DFT results

* orthorhombic LaPdPb2 (Cmcm): PET-OMAD-S (machine-learned potential) (remark: without LO-TO splitting) highest Γ-point phonon frequency 177 cm-1
* orthorhombic CoCd2 (Fddd): PET-OMat-S (machine-learned potential) (remark: without LO-TO splitting) highest Γ-point phonon frequency 214 cm-1
* rhombohedral NaUO4 (R-3m): r2SCAN meta-GGA (remark: without LO-TO splitting) highest Γ-point phonon frequency 756 cm-1
* tetragonal Ta4Pd (I4/m): HSE06 hybrid DFT (remark: without LO-TO splitting) highest Γ-point phonon frequency 185 cm-1
* orthorhombic IrCo2GeSi2 (Amm2): PET-OMat-S (machine-learned potential) (remark: without LO-TO splitting) highest Γ-point phonon frequency 318 cm-1
* tetragonal ordered Sn0.625Si0.375 (P-4m2): GFN1-xTB (tight binding) (remark: without LO-TO splitting) highest Γ-point phonon frequency 392 cm-1
* C3H6WN2O6 (P21/m): rVV10 (remark: without LO-TO splitting) highest Γ-point phonon frequency 3347 cm-1
* wurtzite zinc telluride: DFT (PBEsol) (remark: without LO-TO splitting) highest Γ-point phonon frequency 184 cm-1 [lab value: ZnTe (F-43m): highest zone-centre phonon 176.8 cm⁻¹ (inelastic neutron scattering at room temperature)]
* Ba2SrAlO (P4/mmm): DFT (PBEsol) (remark: without LO-TO splitting) highest Γ-point phonon frequency 229 cm-1
* hexagonal PbSiTeO6 (P-6c2): DFT (PBEsol) (remark: without LO-TO splitting) highest Γ-point phonon frequency 780 cm-1
* tetragonal Ta8V (I4/mmm): MACE-MPA-0 (machine-learned potential) (remark: without LO-TO splitting) highest Γ-point phonon frequency 156 cm-1
* monoclinic ZnTi2Te4 (C2/m): PET-OMat-S (machine-learned potential) (remark: without LO-TO splitting) highest Γ-point phonon frequency 248 cm-1